* ordered W0.5Mo0.5O2 (P-6m2, hexagonal), neutral molybdenum self-interstitial (Mo_{i}), 24-atom supercell, referenced to the pure elements: PBE+D3(BJ) formation energy E_f 4.75 eV
* Mo2SeTe3 (P3m1), neutral Te vacancy (site 1 of 3), 24-atom cell: DFT-PBE (remark: doubtful) total spin moment per cell 0.117 μB, maximum site-projected spin moment 0.039 μB
* PdSn, (010) surface slab, thickness ~8 Å, Ag replacing the outermost Pd atoms: DFT (LDA) vacuum work function 4.57 eV
* SiGe (Cm): DFT-PBE lattice parameter a 13.15 Å, length of lattice vector b 3.968 Å, unit cell dimension c 5.610 Å, ρ_calc 3.787 g/cm^3, average distance from each atom to its closest neighbor 2.403 Å, cell angle beta (conventional cell) 115.2 deg
* Ga2S2Te (I41md), Zn substituting for Ga, 25% Zn: PBEsol+D3(BJ) (remark: doubtful: the moment doesn't fit the electron count, so bands are partly filled on this k-mesh) total spin moment per cell 0.808 μB, maximum site-projected spin moment 0.374 μB
* akimotoite (MgO3Si), (11-20) face, 7.2 Å thick film: DFT-PBE valence band maximum below the vacuum level 6.62 eV
* MoN2Zr(11-20) slab (P-6m2, hexagonal), 7.3 Å thick film: DFT-PBE surface formation energy 1.29 J m-2
* BiSb2ScTe6 (Cm, monoclinic), two-dimensional crystal, 3 monolayers: rVV10 cleavage energy 0.46 J m-2
* O4SiTi(1 0 0) slab (Cmmm, orthorhombic), 9.5 Å thick film: MACE-MPA-0 (machine-learned potential) surface formation energy 0.71 J m-2
* Cd2S2SeZn(1 0 0) slab (I-4m2, tetragonal), 6.1 Å thick film: PBE0@PBE E_vac − E_CBM 3.39 eV
* WMoN (I41md), (110) surface, 6.0 Å film: DFT-PBE vacuum work function 3.83 eV
* MoSTe (R3m, rhombohedral), two-dimensional crystal, 4 monolayers: PBE+D3(BJ) (remark: doubtful) vacuum work function 5.80 eV
* C4TaWZr2 (P-1, triclinic): rSCAN N(E) within ~0.4 eV of E_F 0.300 states/eV per atom
* ordered Cd0.5Zn0.5Se(0 1 0) slab (Cm, monoclinic), 8.3 Å thick film: DFT-PBEsol average distance from each atom to its closest neighbor 2.449 Å, geometric slab thickness excluding atomic radii 6.905 Å, shortest interatomic distance 2.371 Å
* SeSiZn3 (P3m1, trigonal): r2SCAN+D3(BJ) formation energy 0.02 eV per atom
* BiSbSe3(0 1 0) slab (Cc, monoclinic), 11.2 Å thick film: DFT-PBEsol E_vac − E_CBM 4.08 eV
* CaF2-type CoSi2, manganese-on-cobalt substitution (MnCo), 1 out of 8: DFT-PBEsol N(E) within ~0.4 eV of E_F 0.420 states/eV per atom, spin polarization around the Fermi energy -5.49 %, total spin moment per cell 1.441 μB, maximum site-projected spin moment 1.006 μB
* BP, (110) surface slab, thickness ~10 Å, N replacing the outermost P atoms: DFT-PBEsol valence band maximum below the vacuum level 4.91 eV
* Zn2In2Se3S (P4/mmm): DFT-PBEsol formation energy -0.43 eV per atom
* MnNiTe4Zr12 (P-62m, hexagonal): DFT (r2SCAN) formation energy -0.60 eV per atom
* beta-N4Si3, neutral vacancy on the nitrogen sublattice (VN) (site 1 of 2), 28 atoms/cell: DFT-PBE (remark: doubtful) total spin moment per cell 0.499 μB, maximum site-projected spin moment 0.067 μB
* B2NP (R3m), Ge substituting for P, 1 in 7: DFT-PBEsol lattice parameter a 2.883 Å, unit cell dimension c 14.62 Å, mean distance between the dopant and its 4 nearest neighbours 1.966 Å, lattice volume change on a per-atom basis 0.733 %
* BiSbTe3, Sn substituting for Bi in a sheet, 1 in 4: DFT-PBEsol (remark: doubtful: the moment doesn't fit the electron count, so bands are partly filled on this k-mesh) total spin moment per cell 0.764 μB, maximum site-projected spin moment 0.099 μB
* monoclinic GaTe, two-dimensional crystal, 2 monolayers: HSE06@PBE (remark: doubtful: the k-mesh, or the interpolation on it, may be too coarse) computed band gap 1.46 eV; vs expt.: GaTe (C2/m): band gap 1.67 eV (nanostructure, 4 layers, room-temperature photoluminescence peak)
* Ge2N8SiSn3 (Pm, monoclinic): DFT (r2SCAN) lattice parameter a 8.297 Å, length of lattice vector b 3.215 Å, unit cell dimension c 8.324 Å, cell angle beta (conventional cell) 118.3 deg
* MgZnSSe (R3m), (11-20) surface, 8.1 Å film: DFT (r2SCAN) E_vac − E_CBM 3.27 eV
* SnGe5 (P3m1), neutral Sn vacancy, 24-atom cell, Ge-rich: DFT (r2SCAN) formation energy E_f 2.69 eV
* AgCu2Sn (Cmcm, orthorhombic): MACE-MPA-0 (machine-learned potential) shear modulus (VRH average) 17.74 GPa, Young's modulus (Voigt–Reuss–Hill average) 49.82 GPa
* α-Bi2Se3, two-dimensional crystal, 3 monolayers: hybrid DFT (HSE06) computed direct gap E_g,dir 0.790 eV; vs expt.: Bi2Se3 (tetradymite-type layered, R-3m): optical gap 0.63 eV (few layers, film, 3 layers, optical absorption)
* ordered Hf0.2Zr0.8O2 (I4/m, tetragonal), vanadium-on-hafnium substitution, 1 out of 4: DFT-PBE (remark: doubtful) ΔE_sub 4.88 eV
* FeB-type TiSi (Pnma): DFT (r2SCAN) lattice parameter a 6.514 Å, length of lattice vector b 3.634 Å, unit cell dimension c 4.992 Å; vs expt.: a = 6.55, b = 3.64, c = 4.99 Å (published cell of synthetic TiSi, on the paper's own axes)
* hexagonal close-packed Y(10-11) slab, 5.4 Å thick film: MACE-MPA-0 (machine-learned potential) surface formation energy 0.81 J m-2